{"formula": "w-BN", "sg": "P63mc", "case": "(11-20) surface, 6.4 Å film", "xc": "HSE06@PBE", "E_vac − E_VBM [eV]": 7.4}
{"formula": "Ti₂TaAlC₂", "sg": "P6₃mc", "case": "niobium incorporated on the tantalum sublattice (NbTa), with 25% niobium", "xc": "PBE", "density of states within about 0.4 eV of the Fermi energy [states/eV per atom]": 0.325}
{"formula": "zinc silicon nitride(112̄0)", "sg": "R3m", "case": "9.2 Å thick", "xc": "vdW-DF-cx", "E_vac − E_VBM [eV]": 5.3}
{"formula": "Zn6P3IBr2", "sg": "P31m", "xc": "LDA", "theoretical electronic band gap [eV]": 0.3}
{"formula": "Ag₂GeS₃", "sg": "Cmc2₁", "xc": "r2SCAN", "cell volume per atom [Å³ per atom]": 22, "experimental value": "volume = 22.06 Å³/atom (diffraction)"}
{"formula": "CrPAs", "sg": "C2/m", "xc": "PBEsol", "unit-cell edge length a [Å]": 8.427, "b [Å]": 3.075, "cell parameter along the c axis [Å]": 7.162}
{"formula": "ordered AlP₀.₇₅Sb₀.₂₅", "sg": "Pmm2", "xc": "LDA", "cell volume per atom [Å³ per atom]": 22}
{"formula": "hcp yttrium", "xc": "PBE", "density of states within about 0.2 eV of the Fermi energy [states/eV per atom]": 1.937}
{"formula": "cadmium dolomite (MgCdC₂O₆)", "case": "calcium incorporated on the magnesium sublattice (CaMg), 1 out of 4", "xc": "r2SCAN", "substitutional energy [eV]": -0.6}
{"formula": "ordered Ge₁.₅Sn₁.₅N₄", "sg": "C2", "case": "antimony incorporated on the germanium sublattice (SbGe) (site 1 of 2), 1 out of 6", "xc": "r2SCAN", "remark": "doubtful: it includes the strain energy of another functional's geometry", "substitutional energy [eV]": 2.6}
{"formula": "glaserite-type K₃NaSe₂O₈", "sg": "P3̄m1", "case": "niobium incorporated on the selenium sublattice (NbSe), 1 out of 6", "xc": "r2SCAN+D3(BJ)-ATM", "theoretical largest gap near E_F [eV]": 4.506, "theoretical ε(lowest unoccupied) − ε(highest occupied) [eV]": 0.000}
{"formula": "CuGaSTe(112̄0)", "sg": "R3m", "case": "4.0 Å thick", "xc": "AM05", "remark": "doubtful: it includes the strain energy of another functional's geometry", "surface energy per unit area [J m-2]": 0.3}
{"formula": "Ta₃Nb₂VN₆", "sg": "P31m", "xc": "PET-OMAD-S (machine-learned potential)", "cell volume per atom [Å³ per atom]": 11}
{"formula": "ordered Pt₂Si₀.₅Ge₀.₅", "sg": "Cmmm", "case": "neutral vacancy on the germanium sublattice (VGe), simulation box of 24 atoms", "xc": "PBE", "density of states within about 0.4 eV of the Fermi energy [states/eV per atom]": 0.349}
{"formula": "rock-salt silver chloride", "sg": "Fm3̄m", "case": "potassium incorporated on the silver sublattice (KAg), 1 out of 16", "xc": "optB88-vdW", "remark": "doubtful: it includes the strain energy of another functional's geometry", "substitutional energy [eV]": -3.2}
{"formula": "BiSbSe₃", "sg": "R3m", "case": "2D form, layer count 1", "xc": "PET-OMat-S+D3(BJ) (machine-learned potential)", "cleaving energy [J m-2]": 0.4}
{"formula": "GeSiO4", "sg": "Cmmm", "case": "(100) surface, 15.2 Å film", "xc": "WC", "theoretical lowest direct band-gap energy E_dir [eV]": 2.661}
{"formula": "PbGeCl4", "sg": "Pmn21", "xc": "PBE", "harmonic mean of the directional hole effective masses [mₑ]": 2.326, "frequency of the highest optical mode at Γ in the computed cell [cm-1]": 264.6}
{"formula": "sodium yttrium sulfide", "sg": "R3̄m", "case": "cadmium incorporated on the sodium sublattice (CdNa), with 14.3% cadmium", "xc": "r2SCAN", "theoretical largest gap near E_F [eV]": 2.641, "theoretical ε(lowest unoccupied) − ε(highest occupied) [eV]": 0.000, "experimental value": "NaYS2 (R-3m): optical gap = 4.01 eV (at room temperature, from photoluminescence excitation spectra, on an Eu-doped single crystal)"}
{"formula": "sodium telluride(010)", "sg": "Pnma", "case": "7.2 Å thick", "xc": "PBE0@PBE", "theoretical lowest direct band-gap energy E_dir [eV]": 3.033}
{"formula": "Zn₄SSeTe₂", "sg": "Pmm2", "xc": "PBE", "density ρ [g/cc]": 5.100, "mean distance to the closest neighbouring atom [Å]": 2.491, "unit-cell edge length a [Å]": 4.172, "b [Å]": 8.352, "cell parameter along the c axis [Å]": 5.865, "average nearest-neighbor distance around Zn (CN = 4) [Å]": 2.554}
{"formula": "PbSnI6", "sg": "R3", "case": "sheet, 2 layers", "xc": "PBE+D3(BJ)", "mean distance to the closest neighbouring atom [Å]": 2.944, "out-of-plane distance between the outermost atoms [Å]": 10.08, "average layer spacing d_avg [Å]": 6.598}
{"formula": "Co₂NiSi₆(100)", "sg": "I4/mmm", "case": "5.7 Å thick", "xc": "SevenNet-l3i5 (machine-learned potential)", "surface energy per unit area [J m-2]": 1.6}
{"formula": "GeBiSbTe4", "sg": "R3m", "case": "sheet, 2 layers", "xc": "LDA", "remark": "doubtful", "workfunction [eV]": 4.5}